Simulation summary

open-framework elemental silicon (Si24), (001) surface plane, film thickness: 6.4 Å, termination: H; DFT-PBE; centre-to-centre vertical distance between the film's highest and lowest atoms other than hydrogen: 3.950 angstrom; shortest distance between non-H atoms: 2.344 angstrom
WSSe in R3m, sheet, 2 layers; DFT (LDA); calculated direct band gap: 1.233 eV [measured: WSSe (alloy, P63/mmc): optical gap 1.77 eV (1 layer, micro-photoluminescence peak)]